How well do first-principles methods describe Bi2B8O15 (P21)?

Volume
- calculated, r²SCAN: 12.05 Å³/atom
- expt.: 11.91 Å³/atom (293 K, diffraction)